Calculated properties

When Ni<sub>2</sub>YB<sub>2</sub>C (I4/mmm, no. 139) is calculated with r2SCAN+D4, the enthalpy of formation is -0.6 eV atom⁻¹.
Experiment gives AlGdO3 (Pnma) an ordered moment of 6.1 μB (for Gd, below 0.83 of the Néel temperature, neutron diffraction). When AlGdO<sub>3</sub> perovskite (Pnma, no. 62) is calculated with PBE+D3, the spin magnetic moment μ<sub>S</sub> on the gadolinium atom is 6.80 Bohr magnetons.
Experiment gives Cs (Im-3m) a volume of 110.45 Å³/atom (5 K, diffraction). When Cs (Im-3m) is calculated with HSEsol, the volume is 115 Å³/atom.
Experimentally, Ta2C (P-3m1) has a volume of 13.77 Å³/atom (293 K, diffraction). We ran r2SCAN meta-GGA on alpha-Ta2C (P-3m1) and found that its volume is 14 Å³/atom.
When AlTi2N (P63/mmc) is measured, the longitudinal speed of sound is 8.7 km/s (polycrystal, ultrasonic pulse echo), the transverse speed of sound is 5.1 km/s (polycrystal, ultrasonic pulse echo) and the Debye temperature is 761 K (211 MAX phase, calorimetric). When MAX-phase AlTi<sub>2</sub>N is calculated with DFT-LDA, the longitudinal elastic wave velocity is 8.75 km s⁻¹, the transverse elastic wave velocity is 5.34 km s⁻¹ and the T<sub>D</sub> is 755 K.
We ran optB86b-vdW on CsScSe<sub>2</sub>O<sub>6</sub> (Pnma, no. 62) and found that its enthalpy of formation is -1.9 eV atom⁻¹.
We ran rev-vdW-DF2 on Ti<sub>4</sub>AlN<sub>3</sub> MAX phase and found that its enthalpy of formation is -1.6 eV atom⁻¹.
When MnGeP<sub>2</sub> chalcopyrite is calculated with vdW-DF2, the calculated min. direct gap is 0.63 eV.